According to r2SCAN, WMoO6 (space group P4cc) (-1.5% biaxial strain in the (001) plane) has a mean atomic volume of 13.3 Å^3/atom.
According to MACE-MPA-0 (machine-learned potential), NaMgHBr2 (space group #47) has a mean atomic volume of 21.5 Å^3/atom.
According to LDA, NbMo (space group #141) has a mean atomic volume of 16.0 Å^3/atom.
According to LAK, rock salt hafnium nitride has a mean atomic volume of 11.8 Å^3/atom. Experiment gives HfN (Fm-3m) a volume of 11.53 Å³/atom (diffraction).
At the PBEsol level, NbW3CN3 (space group #8) (biaxially strained by +3% in the (001) plane) shows a mean atomic volume of 10.7 Å^3/atom.
According to MACE-MPA-0 (machine-learned potential), IrCo3Si4 (space group #146) has a mean atomic volume of 11.5 Å^3/atom.
According to PBE, ZB indium phosphide (biaxially strained by -2% in the (001) plane) has a mean atomic volume of 25.9 Å^3/atom. When unstrained InP (F-43m) is measured, the volume is 25.03 Å³/atom (diffraction).
At the PBE level, SiO2 (silica) (space group #180) ([0001] axis strained uniaxially by +1%) shows a mean atomic volume of 14.0 Å^3/atom. Experiment gives unstrained SiO2 (P6222) a volume of 13.23 Å³/atom (diffraction).